Simulation summary

Task: estimate the r2SCAN meta-GGA result for SrZn4O5(11-20) (space group P3m1) (remark: perhaps lowered by a distortion).
Answer: surface energy per unit area 0.44 J/m²

Task: estimate the HSE06+D3 result for Ag2CdSiTe4 (space group I-42m).
Answer: magnetization M 0.00 μB per atom

Task: estimate the r2SCAN meta-GGA result for NbGeAs(001) (space group P4/nmm).
Answer: surface energy per unit area 0.98 J/m²

Task: estimate the r2SCAN+rVV10 result for Hg2CdZnS4 (space group I-42m).
Answer: κ_lat along the a axis at 300 K from the phonon Boltzmann equation in r2SCAN 1.23 W m-1 K-1, lattice contribution to the thermal conductivity along b at 300 K (Boltzmann transport, r2SCAN meta-GGA) 1.23 W m-1 K-1, κL along c at 300 K (r2SCAN-BTE) 0.67 W m-1 K-1, phonon mean free path at 50% cumulative lattice thermal conductivity at 300 K (BTE, r2SCAN) 6.6 nm, mean κ_lat at 300 K with no phonon–isotope scattering (r2SCAN phonon BTE) 1.06 W m-1 K-1 and four-phonon contribution to the total scattering rate of heat-carrying phonons at 300 K (BTE, r2SCAN) 39.0 %

Q: What does r2SCAN meta-GGA give for β-magnesium molybdate?
A: The electronic part of the relative permittivity (εel) is 3.17, the lowest zone-centre optical mode frequency is 41 1/cm and the highest optical phonon frequency for q → 0 including the nonanalytic term is 1025 1/cm.

Task: estimate the Boltzmann equation in the hybrid HSE06 result for Ga2Si2O7 (space group P2_1/c).
Answer: wave-like tunneling fraction of κL at 300 K from the Boltzmann transport equation with HSE06 3.61 %, κL,max/κL,min at 300 K (HSE06, BTE) 1.29, HSE06 Boltzmann-transport lattice thermal conductivity κl along the poorest-conducting direction at 300 K 8.56 W m-1 K-1, mean frequency-normalised phonon linewidth at 300 K from HSE06 Boltzmann transport 1.52 % and orientation-averaged phonon thermal conductivity at 300 K calculated with the HSE06 hybrid functional 10.08 W m-1 K-1

Task: estimate the r2SCAN, Reuss's bound at 300 K result for Rb2Li2GeO4 (space group P-1).
Answer: r2SCAN Reuss-averaged bulk modulus at 300 K 40.1 GPa

Q: What does r2SCAN meta-GGA give for L12 YIn3?
A: The mean atomic volume is 24.6 Å³/atom.
Experimentally, it has a volume of 24.33 Å³/atom (diffraction).

Q: What does r2SCAN meta-GGA give for LaPdO3 (space group Pnma)?
A: The mean atomic volume is 13.0 Å³/atom.
In experiments on it, the volume is 12.86 Å³/atom (diffraction).

Q: What does r2SCAN meta-GGA give for Sr2ZnAl7 (space group P4mm)?
A: The mean atomic volume is 21.6 Å³/atom.

Q: What does phonons at Γ and the response to a field (r2SCAN+rVV10) give for ThOTe (space group P4/nmm)?
A: The low-frequency dielectric constant used as input to AMSET is 26.7 and the effective polar optical phonon energy is 36 meV.

Q: What does derived from AMSET without the carriers' screening of phonons (r2SCAN's bands fitted to HSE06's, with spin-orbit coupling), and from the phonons' Boltzmann equation (r2SCAN+rVV10) give for La2GeCl2 (space group R-3m) (temperature: 300)?
A: The ZT_max (p-type, T = 900 K, κph scaled from 300 K) is 0.69.